First-principles data

GGA-PBEsol run on MgTe [F-43m], -1% uniaxial strain along [001] finished: mean atomic volume = 33.3 A^3/atom; vs measured: unstrained MgTe (P63mc): volume 33.00 Å³/atom (diffraction)
GGA-PBEsol run on Hg₂Mg₃ZnS₄Se₂ [Pm, No. 6] finished: mean atomic volume = 24.0 A^3/atom
r²SCAN run on B19 MoIr, ε_[001] = -1%, uniaxial finished: lowest optical phonon frequency at Γ (imaginary shown as negative) = 89.94 1/cm
GGA-PBEsol run on IrAl₅ [Pmmm, No. 47] (remark: without LO-TO splitting) finished: maximum zone-center phonon frequency (no LO-TO splitting) = 401 1/cm